Calculated properties

Within PBE, monoclinic Tl2Hg3S4 in C2/c (remark: it relaxed far from the starting structure) is found to have a formation energy of -0.23 eV/atom.

2H-stannic sulfide (on the r2SCAN+rVV10 structure) was studied in r2SCAN with spin-orbit coupling, by independent particles and with the shift to HSE06's gap, where its electronic permittivity equals 6.95. As measured, it has an electronic permittivity of 7.6 (in the basal plane, infrared reflectivity).

SmCrO3 in Pnma was studied in BLYP (remark: 4f moments left out), where its spin moment of Cr equals 2.29 μB.

Within HLE17, rock-salt RbCl in Fm-3m (on the r2SCAN+rVV10 structure) is found to have a theoretical least direct gap of 6.72 eV. Experimentally, RbCl (Fm-3m) has a band gap of 8.3 eV.

CsMnBr3 in P63/mmc was studied in vdW-DF3-opt2, where its lattice constant a equals 7.525 Å and its lattice constant c equals 6.330 Å. In experiments on it, a = 7.609 Å (CsNiCl3 type).

normal spinel magnesium aluminium oxide was studied in r2SCAN+D4, where its theoretical least direct gap equals 6.29 eV.

Within r2SCAN+rVV10 with independent particles and HSE06's gap, where absorption reaches 1 per μm, zinc-blende CdTe in F-43m (on the r2SCAN+rVV10 structure) is found to have a theoretical optical gap of 1.61 eV. As measured, CdTe (F-43m) has a band gap of 1.44 eV.

orthorhombic ytterbium dichloride in Pbca was studied in r2SCAN, where its cohesive energy equals 4.16 eV per atom.

montebrasite (LiAl(PO4)(OH)) was studied in HSE06+D3, where its lattice constant a equals 4.984 Å, its lattice constant b equals 5.155 Å, its lattice constant c equals 6.979 Å, its cell angle α equals 106.59 degrees, its cell angle β equals 109.27 degrees and its cell angle γ equals 97.88 degrees. Experiment gives it a = 5.18, b = 7.15, c = 5.04 Å (triclinic montebrasite, structure determination from earlier work, on the paper's own axes).

Within r2SCAN, antifluorite disodium selenide is found to have a lattice constant a of 6.768 Å. As measured, it has a = 6.809 Å (antifluorite).

Within r2SCAN, double perovskite strontium yttrium tantalate is found to have a static dielectric constant of 26.3. When Sr(Y0.5Ta0.5)O3 (alloy, perovskite) is measured, the static permittivity is 28 (ceramic, microwave frequency).

Within SCAN, orthorhombic NaGe3P3 in Pmc21 is found to have a formation energy of -0.21 eV/atom.